Rb$_{2}$MnGaN$_{4}$ [P2/c]; DFT (r2SCAN); density: 3.88 g/cm3; signed distance to the hull of all other phases (positive above): 343 meV atom⁻¹; cohesive energy per atom: 3.38 eV atom⁻¹
CdS2 [Pbca]; r²SCAN+rVV10; ΔH$_{f}$: -0.48 eV atom⁻¹
Ba$_{2}$Sc$_{7}$Hf$_{2}$In$_{3}$C$_{3}$O$_{2}$ [P4mm]; DFT (r2SCAN); volume: 20.3 Å^3/atom
K$_{2}$MgH$_{4}$ [Pnma], (001) face; DFT (r2SCAN); VBM depth below vacuum: 4.59 eV
MnFeCoSi [F-43m]; DFT (r2SCAN); largest local moment: 2.82 Bohr magnetons; magnetisation μ$_{0M}$: 1.08 T; Fermi-level spin polarization magnitude: 99 %; lowest energy among non-FM spin configurations, referenced to FM: 60 meV per magnetic atom [measured: ordered moment = 2.22 μB (polycrystal, for Mn, 295 K, XMCD sum rules), saturation moment per atom = 0.925 μB (quaternary Heusler, Y-type (LiMgPdSn))]
Ge$_{2}$NbOF$_{7}$ [P2$_{1}$], (10-2) face; r²SCAN+rVV10; E$_{surf}$: 0.22 J/m2
lithium orthotantalate [Pmn2$_{1}$]; QSGW with the vertex; fundamental gap from vertex-corrected quasiparticle self-consistent GW: 9.05 eV; smallest direct gap in vertex-corrected quasiparticle self-consistent GW: 9.27 eV [measured: Li3TaO4 (alloy, Fm-3m): band gap = 4.65 eV, smallest direct gap = 4.95 eV (diffuse reflectance)]
BeNiAl$_{4}$O$_{8}$ [P6$_{3}$mc]; r²SCAN+U; volume: 8.8 Å^3/atom
Au$_{2}$GeP$_{3}$ [Pc]; DFT (r2SCAN); shear modulus of elasticity: 39 GPa; modulus of elasticity: 102 GPa
RbBe$_{2}$Al$_{7}$V$_{2}$O$_{18}$ [R-3m]; DFT (r2SCAN); density: 3.53 g/cm3; cohesive energy per atom: 6.14 eV atom⁻¹
Na$_{4}$W$_{5}$S$_{20}$ [P1]; DFT (r2SCAN); shear modulus of elasticity: 12 GPa; modulus of elasticity: 30 GPa
HoScRe$_{3}$Os [P6$_{3}$mc], (10-13) face; DFT (r2SCAN); E$_{surf}$: 2.58 J/m2
ScGa$_{3}$Al$_{2}$ [P-3m1], (01-11) face; DFT (r2SCAN); WF: 4.13 eV
Ge$_{17}$Se$_{2}$ [P-4m2]; hybrid DFT (HSE06); calculated bandgap: 0.12 eV
CsAg$_{2}$Te$_{2}$ [P-1]; DFT (r2SCAN); density: 5.74 g/cm3; signed distance to the hull of all other phases (positive above): 17 meV atom⁻¹
LiCd$_{2}$InS$_{4}$ [C2/m]; HSE06+D3; ΔH$_{f}$: -0.85 eV atom⁻¹
Tc$_{2}$AlSi [Fm-3m]; DFT (r2SCAN); shear modulus of elasticity: 108 GPa; modulus of elasticity: 282 GPa
Rb$_{2}$NaLiYb$_{4}$I$_{12}$ [C2/m]; r²SCAN+rVV10; volume: 42.0 Å^3/atom
IrGe [Pnma], hydrogen in an interstitial position (H$_{\mathrm{i}}$); DFT (r2SCAN); binding energy of a single interstitial H atom: -0.46 eV; partial atomic volume of a single added H atom: 2.9 Å³; net cell magnetic moment change ΔM for one added H atom: 0.00 Bohr magnetons
YPd [Pnma], (310) face; DFT (r2SCAN); WF: 3.31 eV
KAlHfSiN$_{4}$ [P2$_{1}$/m]; r²SCAN+rVV10; ΔH$_{f}$: -1.38 eV atom⁻¹
orthorhombic InS [Pnnm]; HSEsol; calculated bandgap: 2.04 eV [measured: band gap = 2.07 eV (orthorhombic, 4.2 K)]
B2 IrAl [Pm-3m], (211) face; DFT (r2SCAN); WF: 4.86 eV
La3Th2Ti2N8 [I4/mmm]; DFT (r2SCAN); density: 7.76 g/cm3; signed distance to the hull of all other phases (positive above): 115 meV atom⁻¹; cohesive energy per atom: 6.44 eV atom⁻¹; DOS at the Fermi level: 0.12 per eV per atom